According to PBEsol, CuPSe$_3$ (space group P$\bar{3}$1m) has a heat of formation of -0.08 eV atom⁻¹. At the the Bethe-Salpeter equation (on r2SCAN's bands) level, bismuth orthotantalate (BiTaO$_4$) (space group P2/c) shows a Bethe-Salpeter binding energy E$_b$ of the first singlet exciton of 0.287 eV, an energy offset ΔE of the lowest optically bright exciton from the lowest singlet state of 0.000 meV, a total oscillator strength of the lowest bright exciton of 0.67 per nm³ and a singlet–triplet energy gap ΔE$_{ST}$ of 20.7 meV. According to r2SCAN, CdK$_3$AsTe (space group Pmc2$_1$) has a heat of formation of -0.79 eV atom⁻¹. According to r2SCAN+rVV10, Y$_2$SbI$_2$ (space group P$\bar{3}$m1) has a heat of formation of -1.50 eV atom⁻¹. At the r2SCAN level, BaTh2Pd3P3 (space group P-6m2) shows an incompressibility of 105 GPa, a modulus of rigidity (G) of 40 GPa and a Young's modulus (Y) of 106 GPa. According to PBE0, Nb$_2$CsHO$_5$ (space group I4$_1$md) has a calculated VBM–CBM gap of 4.90 eV. At the r2SCAN, at 300 K with vibrations level, Er$_3$NiSi$_3$ (erbium nickel silicide) (space group C2/m) shows a phonon-corrected volume V at 300 K from the r2SCAN meta-GGA of 19.16 Å³ per atom. At the r2SCAN level, alpha-thorium orthosilicate shows a heat of formation of -3.63 eV atom⁻¹. Experimentally, it has a formation enthalpy of -2144 kJ/mol (powder, 298 K, oxide melt solution calorimetry). According to a learned potential, harmonic, on a structure that the potential relaxed and DFT didn't, Ti$_3$Sr$_3$B$_2$O$_{12}$ (space group P$\bar{6}$2m) has a lowest Γ-point optical phonon frequency from a machine-learned potential (negative if imaginary) of -205 1/cm, a highest Γ-point phonon frequency without LO-TO splitting (machine-learning potential) of 1400 1/cm, a lowest cell-doubling zone-boundary phonon frequency (MLIP, imaginary modes shown as negative) of -215 1/cm, a largest imaginary phonon frequency from a machine-learning potential (given as negative, 0 if none) of -215 1/cm and a phonon ω$_{max}$ (MLIP) of 1449 1/cm. According to PBEsol, at 300 K with vibrations, Pr2PbN (space group P63/mmc) has a vibrationally corrected PBEsol equilibrium volume at 300 K of 24.25 Å³ per atom. At the r2SCAN level, SrRh2Pb (space group Fm-3m) shows a ρ of 10.47 g/cc, an energy relative to the most stable decomposition products of 226 meV per atom, an atomization energy per atom of 4.04 eV atom⁻¹ and a total DOS at the Fermi energy of 0.49 per eV per atom. According to LDA, the Y-Mg-Ga compound YMgGa (space group P4/nmm) has a ρ of 4.70 g/cc and a total DOS at the Fermi energy of 0.63 per eV per atom. According to PBEsol, quasi-harmonic to first order, filled skutterudite Ru$_4$LaAs$_{12}$ has a DFT-PBEsol average linear TEC in the range 300–1000 K of 8.9 10⁻⁶/K, a mean linear thermal expansivity at 300 K calculated with the PBEsol functional of 8.3 10⁻⁶/K, a thermodynamic Gruneisen parameter γ$_{th}$ from PBEsol at T = 300 K of 1.59 and a thermal pressure coefficient αK_T at 300 K (PBEsol) of 3.43 MPa/K. According to PBEsol, dilithium tetraborate (Li$_2$B$_4$O$_7$) (space group I4$_1$cd) (remark: without LO-TO splitting) has a highest optical phonon frequency at Γ of 1480 1/cm. When Li2B4O7 (I41cd) is measured, the highest zone-centre phonon is 1428 cm⁻¹ (Raman scattering). At the r2SCAN+rVV10 level, thallium tetrachloroaurate (TlAuCl$_4$) (space group C2/c) (remark: without LO-TO splitting) shows a highest optical phonon frequency at Γ of 352 1/cm. According to r2SCAN, HfTiCl2 (space group R3m) has a V/N of 21.1 Å³ per atom.